Benchmark for C2H9B7Sb2 (Pna21)

Volume: calculated: r2SCAN+rVV10 10.93 Å³/atom | experiment: 11.20 Å³/atom (150 K, diffraction)